As2 Hg3 Mg3 P1 in P6̄, hexagonal; PET-OMat-S (machine-learned potential); bulk modulus: 51 GPa
Ag (metallic silver) in R3̄m, rhombohedral; AM05; calculated band gap: 0.00 eV [experiment: Ag (phase not stated): band gap 0 eV (a metal, no gap)]
stannite Cu2HgGeS4 in I-42m, -1% biaxial strain in the (001) plane; r²SCAN; volume: 19.8 Å³ per atom [experiment: unstrained Cu2HgGeS4 (I-42m): volume 19.84 Å³/atom (diffraction)]
CsKSnCl6 in F-43m, -2.4% uniaxial strain along [001], other dimensions held; rev-vdW-DF2; mean electron mass: 0.44 electron masses
B4 Fe1 Mn4 Ni1 in C2/m, monoclinic, on the lattice of W4FeNiB4; GGA-PBEsol; density of states within about 0.2 eV of the Fermi level: 0.639 states/eV per atom; spin polarisation near the Fermi level: -8.59 %; largest spin moment on one atom: 2.369 μB
alpha-lithium metaborate, -2.25% uniaxial strain along [001]; PBE+D3(BJ); mean electron mass: 0.63 electron masses
wurtzite gallium monophosphide in P6₃mc, hexagonal; GGA-PBEsol; density: 4.167 g/cm³; mean distance to the nearest neighbour: 2.351 Å; lattice constant a: 3.831 Å; lattice constant c: 6.315 Å; mean distance from the Ga site to its 4 nearest neighbours: 2.353 Å [experiment: GaP (F-43m): density 4.13 g/cm³ (theoretical density); GaP (P63mc): a = 3.839, c = 6.34 Å (nanostructure, powder X-ray diffraction)]
cubic zinc telluride; r2SCAN+D3(BJ); volume: 27.7 Å³ per atom [experiment: volume 28.22 Å³/atom (diffraction)]
W3Se5S, sheet, +1% biaxial strain in its plane; revPBE (remark: doubtful); ionization potential: 5.04 eV
hcp elemental cadmium, -4.5% biaxial strain in the (0001) plane; GGA-PBEsol; lattice constant a: 2.795 Å; lattice constant c: 5.845 Å; density: 9.443 g/cm³; mean distance to the nearest neighbour: 2.795 Å; shortest distance from Cd to its first shell of neighbours: 2.795 Å [experiment: unstrained Cd (HCP, P63/mmc): a = 2.979, c = 5.618 Å; unstrained Cd (hcp, P63/mmc): density 8650 kg/m³, or 8.65 g/cm³ (293 K)]
Cd1 I1 Mg1 P1 in P3m1, trigonal, +1% biaxial strain in the (0001) plane, other dimensions held; PET-OMAD-S+D3(BJ) (machine-learned potential); lowest optical phonon at the zone centre (negative if imaginary): 34.24 cm⁻¹
PtNi2 in P-3m1; GGA-PBEsol; density: 14.08 g/cm³; mean distance to the nearest neighbour: 2.485 Å; lattice constant a: 2.629 Å; lattice constant c: 6.154 Å; mean distance from the Pt site to its 12 nearest neighbours: 2.625 Å
Mo2 Nb1 W1 in Pm, monoclinic, -3% biaxial strain in the (001) plane; PET-OMAD-S (machine-learned potential); volume: 15.5 Å³ per atom
CrSb (chromium monoantimonide) in P6₃/mmc, hexagonal, started as wurtzite; AM05 (remark: doubtful: it includes the strain energy of another functional's geometry); energy of formation: 0.64 eV per atom
Ba2 La1 Nb1 O6 in C2/m, monoclinic, +1% biaxial strain in the (001) plane; RPBE; hole mass (harmonic mean over directions): 1.786 m_e
GeSb₂Te₄ (GST-124) in I4̄m2, tetragonal; rev-vdW-DF2; energy relative to the R3m structure: 108.6 meV/atom
Ba1 Ca1 Hf2 O6 in P4/mmm, tetragonal, on the lattice of BaSrHf2O6; GGA-PBEsol; mean electron mass: 0.48 electron masses
Ni3 Sb2 Sn2 in Cm, monoclinic, -1% biaxial strain in the (001) plane; LDA; longest distance from Sn to its first shell of neighbours: 2.926 Å; strain normal to the (001) plane: 1.034 %
KNaTaNbO6 in Pmmm, -2.4% biaxial strain in the (100) plane; vdW-DF (remark: doubtful); hole mass (harmonic mean over directions): 1.500 m_e
S2 Sn3 in P2₁/m, monoclinic; GGA-PBE (remark: doubtful); density of states within about 0.2 eV of the Fermi level: 0.173 states/eV per atom
Fe1 Ni3 S8 in R3̄, rhombohedral; MACE-MPA-0 (machine-learned potential); energy of formation: -0.31 eV per atom
Bi1 Si3 in Im3̄m, cubic, -1% biaxial strain in the (001) plane; GGA-PBEsol; calculated band gap: 0.00 eV
Cs1 H4 Rb3 in Pm3̄m, cubic, +1.5% uniaxial strain along [110]; GGA-PBEsol; density: 2.952 g/cm³; mean distance to the nearest neighbour: 3.012 Å; shortest distance from Rb to its first shell of neighbours: 3.012 Å; longest distance from Rb to its first shell of neighbours: 3.031 Å; mean transverse strain: -0.351 %
Hf2 Li6 O7 in C2/c, monoclinic, +3% biaxial strain in the (001) plane, other dimensions held; GGA-PBE (remark: doubtful); hole mass (harmonic mean over directions): 1.429 m_e